At the rev-vdW-DF2 level, Ti2N2ICl (space group P21/m) shows a net magnetic moment μ of 0.00 μ_B/atom.
At the DFT-r2SCAN level, Ni3TeO6-type ScMn2SbO6 shows a net magnetic moment μ of 0.00 μ_B/atom.
At the r²SCAN+U level, MoAlO3 (space group R-3) shows a net magnetic moment μ of 0.00 μ_B/atom.
According to DFT-PBE, NiMnLiGe (space group F-43m) has a net magnetic moment μ of 1.00 μ_B/atom.
At the r²SCAN+rVV10 level, Rh2PtO4 (space group P2/m) shows a net magnetic moment μ of 0.00 μ_B/atom.
According to DFT-r2SCAN, Ac2NiLiO6 (space group Fm-3m) has a net magnetic moment μ of 0.10 μ_B/atom.
At the DFT-r2SCAN level, CdAu2Sc (space group Fm-3m) shows a net magnetic moment μ of 0.00 μ_B/atom.
According to DFT-r2SCAN, potassium nitride (K3N) (space group P4/mmm) has a net magnetic moment μ of 0.00 μ_B/atom.
At the DFT-r2SCAN level, BeOsHf (space group P-62m) shows a net magnetic moment μ of 0.00 μ_B/atom.
At the DFT-PBE level, ScNaCs2As2 (space group Ibam) shows a net magnetic moment μ of 0.00 μ_B/atom.
At the DFT-r2SCAN level, HgPb2O2I2 (space group C2/m) shows a net magnetic moment μ of 0.00 μ_B/atom.
At the DFT-r2SCAN level, Ba2Mn3RuAs4 (space group C2/m) shows a net magnetic moment μ of 0.00 μ_B/atom.
At the DFT-PBE level, BeK4P2 (space group R-3m) shows a net magnetic moment μ of 0.00 μ_B/atom.
At the r²SCAN+rVV10 level, CdCsBrCl2 (space group P4/mmm) shows a net magnetic moment μ of 0.00 μ_B/atom.
According to DFT-HSE06, Cr2SbAsO6 (space group R3) has a net magnetic moment μ of 0.00 μ_B/atom.
At the r²SCAN+D4 level, beta-AgI (space group P63mc) shows a net magnetic moment μ of 0.00 μ_B/atom.
At the DFT-r2SCAN level, Ir2Ti3Si3 (space group Cmcm) shows a net magnetic moment μ of 0.00 μ_B/atom.
According to DFT-r2SCAN, PtLaGe (space group P6_3/mmc) has a net magnetic moment μ of 0.00 μ_B/atom.
At the DFT-r2SCAN level, BaAgF5 (space group P-1) shows a net magnetic moment μ of 0.00 μ_B/atom.
At the DFT-r2SCAN level, Ag2NaPO4 (space group I-42m) shows a net magnetic moment μ of 0.00 μ_B/atom.
According to DFT-r2SCAN, ZnPd3 (space group Pm-3m) has a net magnetic moment μ of 0.00 μ_B/atom.
At the DFT-r2SCAN level, rock-salt cadmium telluride shows a net magnetic moment μ of 0.00 μ_B/atom.
At the HSEsol level, SnKP (space group R-3m) shows a net magnetic moment μ of 0.00 μ_B/atom.
At the DFT-PBE level, lacunar spinel V4GaS8 (space group R3m) shows a net magnetic moment μ of 0.00 μ_B/atom. When V4GaS8 (R3m) is measured, the saturation moment per atom is 0.05538 μB (4.2 K, magnetization at 6 T).
At the DFT-r2SCAN level, CsRu(PO4)2 (space group P-3) shows a net magnetic moment μ of 0.00 μ_B/atom.
At the DFT-PBE level, IrPrSi (space group P2_13) (remark: 4f moments left out) shows a net magnetic moment μ of 0.00 μ_B/atom.
According to DFT-r2SCAN, PdSrBaH6 (space group Aea2) has a net magnetic moment μ of 0.00 μ_B/atom.
At the DFT-r2SCAN level, Pt4Ru4Sb (space group Cmmm) shows a net magnetic moment μ of 0.00 μ_B/atom.
According to DFT-r2SCAN, Fe4AgLiO8 (space group R3m) has a net magnetic moment μ of 0.86 μ_B/atom.
At the rev-vdW-DF2 level, Y2SeBr3 (space group Imm2) shows a net magnetic moment μ of 0.00 μ_B/atom.
At the DFT-r2SCAN level, In2Au7Y3 (space group Immm) shows a net magnetic moment μ of 0.00 μ_B/atom.
At the DFT-r2SCAN level, CuTl3F6 (space group C2/m) shows a net magnetic moment μ of 0.00 μ_B/atom.